First-principles data

PET-MAD-S 1.6 (machine-learned potential) predicts that cubic perovskite strontium titanate (biaxially strained by +2% in the (001) plane, cell otherwise fixed) has a strain energy of 11.92 meV per atom and an average in-plane normal stress (+ tensile, − compressive) of 7.623 GPa. r²SCAN predicts that CdPbS2 (I4/mcm, No. 140) has a computed band gap Eg of 0.4 eV. GGA-PBEsol gives Sn3Si7 (R3m) (remark: without LO-TO splitting) a highest phonon wavenumber at q = 0 (without LO–TO splitting) of 470 cm-1. GFN1-xTB (tight binding) predicts that ScTi3C4 (Cmmm) has a K0 of 217 GPa. As measured, unstrained Gd2Ge2Mg (P4/mbm) has a = 7.29, c = 4.28 Å (X-ray diffraction). GGA-PBEsol predicts that Gd2Ge2Mg (P4/mbm, No. 127) (under biaxial strain of +0.5% in the (100) plane) has a cell parameter along the c axis of 4.245 Å, a ρ of 7.189 g/cm3, a nearest-neighbor distance averaged over all atoms of 2.762 Å, a d_min(Gd–first shell) of 2.954 Å, a maximum first-shell bond length around gadolinium of 3.794 Å and an out-of-plane strain ε⊥ for the (100) orientation of -0.367 %. In the lab, unstrained Ni3Pt (Cu3Au type, Pm-3m) shows a saturation moment per atom of 0.415 μB (0 K, ordered state). DFT-LDA predicts that Ni3Pt (Pm-3m, No. 221) (at the lattice parameters of Ni3Fe) (remark: doubtful) has a magnetic moment per atom of 0.3 μ_B/atom. PET-OMat-S (machine-learned potential) predicts that Ag3Cu3Al2 (Pm) (remark: without LO-TO splitting) has a highest phonon wavenumber at q = 0 (without LO–TO splitting) of 262 cm-1. RPBE gives rock-salt zirconium nitride (Fm-3m, No. 225) a DOS within ~0.2 eV of EF of 0.345 states/eV per atom and an average electron speed at the Fermi level of 9.904 10⁵ m/s. GGA-PBE gives In3O6Sc (R3, No. 146) (remark: without LO-TO splitting) a highest phonon wavenumber at q = 0 (without LO–TO splitting) of 583 cm-1. GGA-PBE gives a nanosheet of SSe5Zr3 (at the lattice parameters of Sn3Se5S) an EA of 5.1 eV. GGA-PBEsol predicts that FeN2W (P-6m2, No. 187) (+1.5% [11-20]/[0001] shear strain) has a magnetic moment per atom of 0.0 μ_B/atom. rSCAN gives Ca2O4Rh (Cmce, No. 64) (remark: doubtful: it includes the strain energy of another functional's geometry) an E_form of -2.3 eV/atom. PBE+U predicts that FeGaGd3S7 (P63, No. 173) has a magnetic moment per atom of 0.0 μ_B/atom. PET-OMAD-S (machine-learned potential) gives indium bismuthide (P4/nmm, No. 129) (under biaxial strain of +1.5% in the (001) plane) a strain energy of 2.207 meV per atom and an average in-plane normal stress (+ tensile, − compressive) of 0.833 GPa. GGA-PBE gives AlBi2FeO6 (R3, No. 146) a magnetic moment per atom of 0.5 μ_B/atom. GGA-PBEsol predicts that ordered MgS0.5Se0.5 (R-3m, No. 166) has an effective mass of electrons of 0.31 m0. r2SCAN0 gives AsGa4P2Sb (Pmm2, No. 25) (biaxially strained by +2% in the (100) plane, cell otherwise fixed) a computed band gap Eg of 1.6 eV. As measured, unstrained CoSi2 (Fm-3m) has a volume of 12.87 Å³/atom (diffraction). revPBE predicts that fluorite-type CoSi2 (Fm-3m) (-1.5% biaxial strain in the (110) plane) has an atomic volume of 13 Å³/atom. GGA-PBEsol predicts that Ga3Pb2S2 (R-3m, No. 166) has an E_form of 0.0 eV/atom. DFT-LDA gives ordered Ge0.25Si0.75O2 (C2, No. 5) a d_min(Si–first shell) of 1.609 Å and a maximum first-shell bond length around silicon of 1.619 Å. MACE-MPA-0 (machine-learned potential) predicts that BaSr2Ru3O9 (P4/mmm) (-0.8% biaxial strain in the (100) plane) has an atomic volume of 13 Å³/atom. PBE+D3(BJ) predicts that ReSSe (R3m, No. 160) has a ρ of 9.196 g/cm3, a nearest-neighbor distance averaged over all atoms of 2.437 Å, a lattice parameter along the a axis of 3.132 Å, a cell parameter along the c axis of 18.96 Å and an average distance from the Re site to its 6 nearest neighbors of 2.474 Å. In the lab, NaIn (Fd-3m) shows a volume of 24.63 Å³/atom (diffraction). GGA-PBE predicts that NaIn (R-3m) has an atomic volume of 28 Å³/atom. r²SCAN gives SD-Li2NO2P (remark: without LO-TO splitting) a highest phonon wavenumber at q = 0 (without LO–TO splitting) of 1109 cm-1. GGA-PBE gives Ge2NiRu (P21, No. 4) a d_min(Ru–first shell) of 2.459 Å and a maximum first-shell bond length around ruthenium of 3.041 Å. HSE predicts that LaNaO6TiZr (P2/m, No. 10) has a computed direct band gap of 3.850 eV. Experiment gives TiO2 (phase not stated) a Young's modulus of 280 GPa (typical, dense ceramic). Experiment gives TiO2 (tetragonal) a shear modulus of 113 GPa (293 K, polycrystal average from single-crystal data). GGA-PBEsol predicts that TiO2 (P3121) has an arithmetic mean of the Voigt and Reuss shear moduli of 13.14 GPa, an E_Hill of 35.01 GPa, a stiffness matrix element C11 of 59.27 GPa, a stiffness matrix element C12 of 20.48 GPa and a stiffness matrix element C13 of 24.85 GPa. GGA-PBE gives AgAlTe2 (I-42d) (+2.25% biaxial strain in the (001) plane) an effective mass of electrons of 0.10 m0. rev-vdW-DF2 gives GaGe2S5Sc (P3m1, No. 156) (pressure: 8 GPa) an atomic volume of 18 Å³/atom. DFT-LDA predicts that ordered Ge0.75Si0.25 (P-6m2, No. 187) has an atomic volume of 22 Å³/atom. DFT-LDA gives Li3Cd (Fm-3m) (+1.5% uniaxial strain along [111], other dimensions held) (remark: doubtful: the k-mesh, or the interpolation on it, may be too coarse) a DOS within ~0.2 eV of EF of 0.451 states/eV per atom and an average electron speed at the Fermi level of 7.691 10⁵ m/s. r²SCAN gives InO4TlZn (R3m, No. 160) a computed band gap Eg of 0.4 eV.